Q: What does PBE+D3(BJ) give for the indium gallium selenide InGa3Se4 (P3m1) (uniaxial ε_[11-20] = +2.4%, ε_⊥ = 0) (remark: without LO-TO splitting)?
A: The highest Γ-point phonon frequency is 291 cm-1.

In experiments on Cu2O (Pn-3m), the band gap is 2.2 eV (cuprite).
Q: What does HSE give for Cu2O (Pn-3m)?
A: The calculated bandgap is 1.95 eV.

Task: estimate the PBE+D3(BJ) result for the indium gallium sulfide InGaS2 (P3m1).
Answer: lowest optical-branch frequency at the BZ center (negative for an imaginary mode) 22.92 cm-1

Task: estimate the rigid-ion Morse (force field) result for BST 50/50 (Imm2) ((001) plane strained biaxially by -1.5%) (remark: doubtful).
Answer: average volume per atom 12.2 A^3/atom

Task: estimate the MACE-MPA-0 (machine-learned potential) result for the barium lanthanum manganese oxide Ba2La2MnO6 (I4/mmm) (uniaxial strain ∥ [110]: -1%).
Answer: average volume per atom 17.5 A^3/atom

Q: What does GGA-PBEsol give for FePtPdNi (R3m) (-2% biaxial strain in the (10-10) plane)?
A: The average volume per atom is 12.8 A^3/atom.

Task: estimate the PET-OMat-S+D3(BJ) (machine-learned potential) result for the aluminum niobium nitride Al3Nb3N8 (Pm).
Answer: K_0 135 GPa

Q: What does MACE-MPA-0 (machine-learned potential) give for the Ag-Pt-Sn compound Ag2PtSn (F-43m)?
A: The elastic constant C11 is 103.0 GPa, the elastic constant C12 is 104.0 GPa and the elastic constant C44 is 38.77 GPa.

Task: estimate the BLYP result for SnP (I4mm) (remark: doubtful: it includes the strain energy of another functional's geometry).
Answer: E_form 0.13 eV/atom

Task: estimate the LDA result for WCrSi4 (Cmmm).
Answer: DOS near E_F (about ±0.2 eV) 0.114 states/eV per atom

Task: estimate the WC result for the titanium tantalum aluminum carbide Ti3Ta3Al2C4 (P-3m1).
Answer: DOS near E_F (about ±0.4 eV) 0.290 states/eV per atom

Q: What does PET-OMat-S (machine-learned potential) give for the Rh-Co-Cu-Al compound RhCo2CuAl2 (P-4m2)?
A: The average volume per atom is 15.4 A^3/atom.

Task: estimate the PBE+D3(BJ) result for the tin platinum sulfide SnPtS4 (P-3m1).
Answer: E_form -0.49 eV/atom

Q: What does PBE+U give for the gadolinium osmium boride GdOsB2 (Pnma)?
A: The E_form is -0.48 eV/atom.

Q: What does BLYP give for the Nb-Cu-Al compound Nb2CuAl (Pmmm)?
A: The calculated bandgap is 0.00 eV.

Q: What does GGA-PBE give for the nickel germanide Ni5Ge3 (C2/c) (-3% biaxial strain in (100), no Poisson relaxation)?
A: The DOS near E_F (about ±0.4 eV) is 0.540 states/eV per atom, the energy difference ΔE with respect to the unstrained lattice is 27.03 meV/atom and the mean in-plane stress σ_∥ (positive = tensile) is -12.87 GPa.

Q: What does GGA-PBEsol give for rutile WO2 (P42/mnm)?
A: The lowest optical-branch frequency at the BZ center (negative for an imaginary mode) is 138.1 cm-1.

Task: estimate the MACE-MPA-0 (machine-learned potential) result for the tantalum vanadium oxide TaVO4 (P2_1/c) (remark: without LO-TO splitting).
Answer: highest Γ-point phonon frequency 824 cm-1

Q: What does r²SCAN give for BiGe2SbTe5 (P3m1) (remark: doubtful: it includes the strain energy of another functional's geometry)?
A: The E_form is -0.09 eV/atom.

When Sn4SSe3 (alloy, Pnma) is measured, the band gap is 0.99 eV (77 K).
Q: What does rev-vdW-DF2 give for Sn4SSe3 (Pm)?
A: The calculated bandgap is 0.60 eV.

Task: estimate the GGA-PBE result for a sheet of SnI2.
Answer: VBM depth below vacuum 5.89 eV

Q: What does GGA-PBE give for the Ni-Co-Al compound NiCoAl2 (R3m)?
A: The theoretical density is 5.467 g/cm³, the mean nearest-neighbour (NN) spacing is 2.465 Å, the a is 2.724 Å, the unit-cell parameter c is 24.33 Å and the average nearest-neighbor distance at the 12-coordinate Co site is 2.604 Å.

Task: estimate the SevenNet-0 (machine-learned potential) result for Fe2Co3Cu3 (P4mm) (+3.6% biaxial strain in the (001) plane).
Answer: energy difference ΔE with respect to the unstrained lattice 9.335 meV/atom and mean in-plane stress σ_∥ (positive = tensile) 3.268 GPa

Q: What does MACE-MPA-0 (machine-learned potential) give for the Rh-Ag-Cu compound Rh2AgCu3 (Pm)?
A: The average volume per atom is 13.8 A^3/atom.